Simulation summary

Task: estimate the PET-OMAD-S (machine-learned potential) result for Cd2GeLi (F-43m).
Answer: volume 19.1 Å³/atom

Q: What does DFT-r2SCAN give for a freestanding sheet of germanium monoselenide (GeSe)?
A: The electron affinity is 3.26 eV.

Q: What does PET-OMAD-S (machine-learned potential) give for BaPPt (P213) (uniaxially strained by -3% along [111])?
A: The volume is 22.7 Å³/atom.

Task: estimate the rev-vdW-DF2 result for CdCu2PbS4 (P4mm).
Answer: density of states within about 0.2 eV of the Fermi level 0.449 states/eV per atom

Task: estimate the PET-OMAD-S (machine-learned potential) result for yttrium orthotantalate (YTaO4) (P-4m2) (at 10 GPa).
Answer: volume 10.7 Å³/atom
Experiment gives YTaO4 (P2/c) at ambient pressure a volume of 12.25 Å³/atom (diffraction).

Task: estimate the DFT-PBE result for GeS (R3m) (-2% uniaxial strain along [0001]).
Answer: volume 20.8 Å³/atom
Experiment gives unstrained GeS (Pnma) a volume of 20.54 Å³/atom (diffraction).

Q: What does DFT-PBEsol give for C3CrTa2 (C2/m)?
A: The mean distance from the Cr site to its 6 nearest neighbours is 2.136 Å.

Q: What does r2SCAN+rVV10 give for CdClHgP (Pmm2) (biaxial ε_∥ = -1.2%, (010) plane)?
A: The mean electron effective mass is 0.19 m_e.

Task: estimate the rSCAN result for Fe3Mn (P4/mmm).
Answer: density of states within about 0.2 eV of the Fermi level 0.933 states/eV per atom, mean Fermi velocity 2.939 10⁵ m/s, spin polarisation near the Fermi level -0.39 % and largest spin moment on one atom 2.793 μB

Task: estimate the DFT (LDA) result for S3SeSn2 (Imm2) (+2.4% strain along [100], no Poisson relaxation) (remark: doubtful).
Answer: hole mass (harmonic mean over directions) 0.932 m_e

Q: What does DFT-PBEsol give for GeHfN4Si (I212121) (remark: doubtful)?
A: The formation energy is -0.97 eV/atom.

Task: estimate the DFT-PBEsol result for Ir2PtNiSi4 (Pm) (-1.2% biaxial strain in the (100) plane).
Answer: computed band gap 0.00 eV

Q: What does DFT-PBEsol give for GeO4Si (Cmmm)?
A: The formation energy is -2.28 eV/atom.

Q: What does DFT-HSE06 give for Cd5ZnS6 (P3m1)?
A: The computed smallest direct gap is 2.353 eV.

Q: What does WC give for SrBi2TiO6 (P4/mmm)?
A: The net magnetic moment is 0.19 μB/atom.

Task: estimate the DFT-PBEsol result for AsCl6K2Na (Fm-3m).
Answer: mean electron effective mass 0.52 m_e

Task: estimate the MS2 result for wurtzite cuprous chloride (remark: doubtful: it includes the strain energy of another functional's geometry).
Answer: formation energy -0.28 eV/atom
When CuCl (F-43m) is measured, the formation enthalpy is -137.2 kJ/mol.

Task: estimate the DFT-PBEsol result for manganese monosulfide (MnS) (Cmc21) (uniaxially strained by -1.5% along [100]).
Answer: longest distance from S to its first shell of neighbours 2.329 Å and mean transverse strain 0.525 %

Q: What does DFT-PBEsol give for Sn2GeSi2 (R3m) (+2% biaxial strain in the (0001) plane)?
A: The volume is 26.9 Å³/atom.

Q: What does DFT-HSE06 give for LaYO3 (R-3c)?
A: The computed band gap is 5.79 eV.

Q: What does HSE06@PBE give for As2Ga3P (P3m1)?
A: The computed smallest direct gap is 1.293 eV.

Task: estimate the PET-OMat-S (machine-learned potential) result for AsBrCaSr (Pmm2) (same cell size and shape as SrCaAsI).
Answer: lowest optical phonon at the zone centre (negative if imaginary) 47.43 cm⁻¹

Task: estimate the DFT-PBE result for NbO5Ta (Pmn21) (uniaxially strained by +1% along [001]).
Answer: volume 14.3 Å³/atom

Task: estimate the DFT-r2SCAN result for NBT (NaBiTi2O6) (C2/m) (biaxial ε_∥ = +2%, (100) plane).
Answer: lattice constant a 10.64 Å, lattice constant b 5.532 Å, lattice constant c 5.737 Å, density 4.499 g/cm³, mean distance to the nearest neighbour 1.950 Å and shortest distance from Bi to its first shell of neighbours 2.323 Å
Experimentally, unstrained Na0.5Bi0.5TiO3 (alloy, rhombohedral perovskite, R3c) has a density of 6.01 g/cm³ (ceramic, X-ray density, powder XRD Rietveld).